Q: What does r²SCAN give for intermetallic FeCo4Al3 [P4/mmm]?
A: The formation enthalpy is -0.45 eV per atom.

Q: What does HSE06 fit to orders, Monte Carlo give for manganese vanadium oxide (MnV4O5) [C2/m] (transition: Néel) (remark: from a model that lacks a coupling along its rows)?
A: The T_N from exchange constants fitted to HSE06 energies of spin configurations is 487 K.

Task: estimate the r²SCAN result for GeNb2O5 [Pmmm].
Answer: formation enthalpy -2.25 eV per atom

Task: estimate the r2SCAN+U+rVV10 result for Mn3Si6O16 [P-1].
Answer: magnetic moment 0.00 μ_B/atom

Q: What does r2SCANh give for pseudobrookite-type Ga2TiO5?
A: The magnetic moment is 0.00 μ_B/atom.

Task: estimate the HSE06+D3 result for titanium copper telluride (Ti8Cu3Te) [C2/m].
Answer: volume per atom 15.1 Å3/atom

Task: estimate the r²SCAN result for Ag2Th2N2TeSe [P4mm].
Answer: modulus of elasticity in shear 41.1 GPa and tensile modulus 105 GPa

Q: What does HSE give for magnesium titanium oxide (MgTiO2) [P6_3/mmc]?
A: The volume per atom is 9.2 Å3/atom.

Measurements on Sc2Te3 (Fddd) find a volume of 29.41 Å³/atom (298 K, diffraction).
Task: estimate the r2SCAN+rVV10 result for scandium(III) telluride [R-3].
Answer: volume per atom 30.0 Å3/atom

Task: estimate the r²SCAN result for RhSF [P2/m].
Answer: volume per atom 16.5 Å3/atom

Q: What does r²SCAN give for Cr3As [Pm-3n]?
A: The crystallographic density Dx is 7.31 g/cc, the ΔE vs. competing phases is 271 meV per atom, the cohesive energy is 3.26 eV per atom and the N(EF) is 0.59 per eV per atom.

Q: What does r2SCAN+D4 give for the (110) face of mattagamite (cobalt ditelluride)?
A: The work function is 5.09 eV.

As measured, Cu3P (P63cm) has a density of 7.147 g/cm³.
Q: What does r2SCAN+rVV10 give for Cu3P [Cmcm]?
A: The crystallographic density Dx is 7.43 g/cc, the cohesive energy is 4.00 eV per atom and the N(EF) is 0.092 per eV per atom.

Task: estimate the r²SCAN result for copper gallium oxide (Cu3GaO6) [P2_1/c].
Answer: crystallographic density Dx 5.31 g/cc and cohesive energy 4.05 eV per atom

Task: estimate the HSE result for Pb2NiSi2O7Br [P4bm].
Answer: volume per atom 14.6 Å3/atom

Q: What does r2SCAN+rVV10 give for IrO3 [R-3c]?
A: The volume per atom is 10.5 Å3/atom.

Task: estimate the r²SCAN result for scandium molybdenum oxide (Sc2MoO5) [P2_1/c].
Answer: crystallographic density Dx 4.87 g/cc, cohesive energy 6.64 eV per atom and N(EF) 0.054 per eV per atom

Task: estimate the r2SCAN+rVV10 result for titanium tungsten oxide (Ti2WO7) [P2_1/c].
Answer: formation enthalpy -2.94 eV per atom

Task: estimate the r2SCAN+rVV10 result for In2TeSe5 [P1].
Answer: crystallographic density Dx 5.24 g/cc, ΔE vs. competing phases 28 meV per atom and cohesive energy 3.06 eV per atom

Q: What does r²SCAN give for the (010) face of intermetallic MoCo [P2_1/m]?
A: The γ_surf is 2.62 J/m^2.

Q: What does r²SCAN give for the (221) face of intermetallic Fe15Pd [Pm-3m]?
A: The γ_surf is 2.56 J/m^2.

Task: estimate the r2SCAN+rVV10 result for Fe2Re4O16(S2)·12H2O [P-1].
Answer: magnetic moment 0.00 μ_B/atom

Q: What does r²SCAN give for the (112) surface of Mn2FeGe [I-4m2]?
A: The γ_surf is 1.50 J/m^2.

Task: estimate the r²SCAN result for Fe4GeP3 [Pm].
Answer: calculated bandgap 0.00 eV

Q: What does r²SCAN give for zinc gallium germanide (Zn2Ga3Ge5) [P-3m1]?
A: The crystallographic density Dx is 5.55 g/cc, the ΔE vs. competing phases is 17 meV per atom, the cohesive energy is 3.07 eV per atom and the N(EF) is 0.13 per eV per atom.

Task: estimate the r2SCAN+U result for zirconium titanium vanadium oxide (ZrTiVO6) [Pna2_1] (remark: the magnetic order is undecided).
Answer: highest magnetic moment on any atom 0.75 Bohr magnetons, saturation magnetisation μ_0M_s 0.12 T and E(lowest non-FM order) − E(FM) 0.0 meV per magnetic atom

Task: estimate the r2SCAN+U result for chromium molybdenum fluoride (CrMoF6) [R-3].
Answer: crystallographic density Dx 4.23 g/cc and ΔE vs. competing phases -6 meV per atom

Q: What does r²SCAN give for lead titanium rhenium oxide (Pb2TiReO6) [C2/m]?
A: The volume per atom is 12.5 Å3/atom.

Task: estimate the r2SCAN+U result for Li10MnFe6(AsO4)(PO4)7 [P1].
Answer: formation enthalpy -2.33 eV per atom

Task: estimate the HSE result for lutetium beryllium oxide (Lu2BeO4) [Fddd].
Answer: calculated bandgap 5.07 eV

Q: What does r2SCAN+U give for nickel hafnium oxide (Ni2HfO5) [Pnnm]?
A: The formation enthalpy is -1.91 eV per atom.

Q: What does r²SCAN give for V2CrTcNiAlB4 [Pmm2]?
A: The crystallographic density Dx is 6.57 g/cc, the ΔE vs. competing phases is 56 meV per atom, the cohesive energy is 5.83 eV per atom and the N(EF) is 0.54 per eV per atom.